compound & space group & system & theory & remark & result & observed \\
\hline
Mo2MnB4 & Immm & compare: mixture & PBEsol against the same mixture & - & energy in PBEsol above the mixture of its competing phases 131 meV per atom & - \\
Mo3Ge4Si2 & I4/mmm & - & r2SCAN meta-GGA & - & formation energy -0.23 eV per atom & - \\
hexagonal ThCu2Sn & P63/mmc, No. 194 & (10-12) face & r2SCAN meta-GGA & on (10−12), nearest to Cu and Th & energy of CH4's fragments side by side in r2SCAN -0.48 eV & - \\
Co2VAl & Fm-3m & - & r2SCAN meta-GGA & - & density 6.95 g/cm³; energy above competing phases -81 meV/atom; cohesive energy 4.87 eV/atom; states at Fermi level 0.28 per eV per atom & - \\
trigonal Bi2O3 & P-3m1, No. 164 & - & r2SCAN+rVV10 & - & volume 15.1 Å³ per atom & Bi2O3 (P-421c): volume 16.91 Å³/atom (diffraction) \\
HfO2: monoclinic HfO2 with 1 Al and 1 N added, and 1 Hf and 2 O removed, in charge state −2, structure 8310ba & - & - & PBEsol & - & energy from the start -0.09 eV & - \\
rhombohedral LiMgAlF6 & R3, No. 146 & - & r2SCAN meta-GGA & - & density 2.92 g/cm³; cohesive energy 4.99 eV/atom & - \\
4H-SiC:Al ([Al] = 10^18.3 cm⁻³, growth temperature 1700 °C, anion share 1) & - & - & HSE06 defect energies in mass action & - & log10 of the holes per cm³ 17.26; log10 of the compensating charge per cm³ 12.62; log10 of the solubility per cm³ 19.65; supersaturation -0.992 eV & - \\
tetragonal HgTh(AsO4)2 & I-4m2, No. 119 & (100) face & HSE06, with the vacuum from r2SCAN+rVV10 & - & ionisation energy by HSE06 8.47 eV; electron affinity by HSE06 4.65 eV & - \\
[OV]⁰ point defect in the 3C polytype of SiC at (+0.8, +0.8, 0) percent strain & - & - & r2SCAN with broken-symmetry determinants & - & zero-spin state above the triplet 0.18 eV & - \\
CaAu12Pb3Bi2 & Imm2 & (051) surface & r2SCAN meta-GGA & - & surface energy 0.71 J/m² & - \\
cubic Dy3Ni6Al2 & Im-3m, No. 229 & H interstitial defect & r2SCAN meta-GGA & 4f moments left out & binding energy of one added H atom 1.06 eV; volume that one added H atom takes up -2.5 Å³; change of the cell's net moment with one H atom added 0.00 μB & - \\
1T-TiS2 & - & - & r2SCAN+D4 & - & barrier to sliding 2.69 meV/Å²; barrier to sliding, at the harder gap if there are two 2.69 meV/Å² & - \\
orthorhombic Na2ZnSi2O6 & Fdd2, No. 43 & - & r2SCAN meta-GGA & - & magnetic moment 0.00 μB per atom & - \\
Si: silicon with 1 As and 1 C added, and 3 Si removed, structure 48d9d9 & - & - & PBEsol & - & energy from the start -0.46 eV & - \\
V4ZnGe3 & I4/mcm & - & r2SCAN meta-GGA & - & formation energy -0.30 eV per atom & - \\